First-principles data

[PBE+D3(BJ)] BeIBr in Ima2: density = 3.932 g/cm3, average nearest-neighbor distance = 2.266 angstrom, unit cell dimension a = 5.722 angstrom, lattice parameter b = 5.879 angstrom, lattice constant c = 10.84 angstrom, mean I-site bond distance (CN = 2) = 2.410 angstrom
[PBEsol] SrAl2ZrO6 in Imm2: density = 5.309 g/cm3, average nearest-neighbor distance = 1.955 angstrom, unit cell dimension a = 5.301 angstrom, lattice parameter b = 7.422 angstrom, lattice constant c = 5.227 angstrom, mean Sr-site bond distance (CN = 5) = 2.454 angstrom
[PBEsol] B20 RuGe in P213, -1.5% biaxial strain in the (001) plane: density = 10.36 g/cm3, average nearest-neighbor distance = 2.446 angstrom, shortest Ge–neighbor distance in the first coordination shell = 2.446 angstrom, longest Ge bond length in the first coordination shell = 3.020 angstrom, strain perpendicular to the (001) plane = 1.876 %
[PBEsol] BAlAsSb in P3m1: density = 4.774 g/cm3, average nearest-neighbor distance = 2.309 angstrom, unit cell dimension a = 3.757 angstrom, lattice constant c = 6.671 angstrom, mean B-site bond distance (CN = 4) = 2.257 angstrom
[PBEsol] rubidium hexabromoantimonate(IV) in Fm-3m, -3% equibiaxial strain in (001): density = 4.408 g/cm3, average nearest-neighbor distance = 2.885 angstrom, shortest Sb–neighbor distance in the first coordination shell = 2.660 angstrom, longest Sb bond length in the first coordination shell = 2.693 angstrom, strain perpendicular to the (001) plane = 3.365 %
[PBEsol] PrAu2Cd in Fm-3m, +2.25% equibiaxial strain in (001) (remark: not the ground state): density = 12.45 g/cm3, average nearest-neighbor distance = 3.040 angstrom, shortest Au–neighbor distance in the first coordination shell = 3.040 angstrom, longest Au bond length in the first coordination shell = 3.040 angstrom, strain perpendicular to the (001) plane = -2.970 %
[PBEsol] Pb2HfTiO6 in P4mm: density = 9.279 g/cm3, average nearest-neighbor distance = 2.070 angstrom, unit cell dimension a = 3.998 angstrom, lattice constant c = 8.251 angstrom, mean Hf-site bond distance (CN = 5) = 2.021 angstrom
[PBEsol] TaVNb2S10 in Cm: density = 3.796 g/cm3, average nearest-neighbor distance = 2.301 angstrom, unit cell dimension a = 9.590 angstrom, lattice parameter b = 9.324 angstrom, lattice constant c = 7.620 angstrom, β angle of the conventional unit cell = 108.6 °
[PBE] AlScN2 in C2/m: density = 4.105 g/cm3, average nearest-neighbor distance = 2.107 angstrom, unit cell dimension a = 10.12 angstrom, lattice parameter b = 3.048 angstrom, lattice constant c = 5.317 angstrom, β angle of the conventional unit cell = 99.47 °
[PBE] zirconia in Pbcn: density = 5.405 g/cm3, average nearest-neighbor distance = 2.049 angstrom, unit cell dimension a = 4.977 angstrom, lattice parameter b = 5.785 angstrom, lattice constant c = 5.260 angstrom, mean Zr-site bond distance (CN = 6) = 2.118 angstrom [lab value: ZrO2 (monoclinic, P21/c): density = 5.65 g/cm³]
[PBE] TaSi in Cmmm: density = 10.96 g/cm3, average nearest-neighbor distance = 2.597 angstrom, unit cell dimension a = 3.566 angstrom, lattice parameter b = 4.700 angstrom, lattice constant c = 3.777 angstrom, mean Ta-site bond distance (CN = 12) = 2.854 angstrom
[r²SCAN+D3(BJ)] Al2NP in Amm2: density = 2.471 g/cm3, average nearest-neighbor distance = 1.962 angstrom, unit cell dimension a = 6.194 angstrom, lattice parameter b = 3.445 angstrom, lattice constant c = 18.69 angstrom, mean distance between the Al site and its first-shell neighbors = 1.948 angstrom
[PBEsol] CCr2 in P-3m1: density = 6.745 g/cm3, average nearest-neighbor distance = 1.936 angstrom, unit cell dimension a = 2.798 angstrom, lattice constant c = 4.211 angstrom, mean Cr-site bond distance (CN = 3) = 1.936 angstrom
[PBE+D3(BJ)] zirconium tetrachloride in P2/c: density = 2.809 g/cm3, average nearest-neighbor distance = 2.395 angstrom, unit cell dimension a = 6.324 angstrom, lattice parameter b = 7.407 angstrom, lattice constant c = 6.208 angstrom, β angle of the conventional unit cell = 108.6 ° [lab value: density = 2.803 g/cm³ (monoclinic, 288 K), a = 6.361, b = 7.407, c = 6.256 Å (X-ray diffraction, on the paper's own axes)]
[PBEsol] B2NP in P3m1: density = 3.182 g/cm3, average nearest-neighbor distance = 1.689 angstrom, unit cell dimension a = 2.876 angstrom, lattice constant c = 4.853 angstrom, mean distance between the B site and its first-shell neighbors = 1.695 angstrom
[PBE] Ir4SiGe3 in I4mm: density = 13.88 g/cm3, average nearest-neighbor distance = 2.516 angstrom, unit cell dimension a = 4.787 angstrom, lattice constant c = 10.60 angstrom, mean distance between the Ir site and its first-shell neighbors = 2.740 angstrom